Compound, Symmetry, Theory, Bulk modulus B [GPa], experiment
N3ScZr2, "P6_3mc, hexagonal", DFT-PBEsol, 247, -
Th2SiH2S, P-6m2, DFT-r2SCAN, 101, -
LaNaPb4Se6, "I4_1/amd, tetragonal", DFT-r2SCAN, 44, -
GaNTi2, "P6_3/mmc, hexagonal", DFT-PBEsol, 172, "bulk modulus 189 GPa (powder, synchrotron XRD in a diamond anvil cell to 50 GPa)"
Cs3TaTe4, "Pnma, orthorhombic", r²SCAN+rVV10, 13, -
CaCu5-type Cu5Y, -, DFT-r2SCAN, 124, -
AlB8HfMg2, "P6/mmm, hexagonal", DFT-r2SCAN, 182, -
Al3LaO8Pb2, "Pn-3m, cubic", DFT-r2SCAN, 104, -